Calculated properties

We ran HSE06 on In2AlN3 in I4/mmm and found that its theoretical E_gap is 2.0 eV.
We ran PBEsol on AgNiO2 (silver nickelate) in C2/c, No. 15 and found that its V/N is 11 Å^3/atom. In the lab, AgNiO2 (R-3m) shows a volume of 11.45 Å³/atom (diffraction).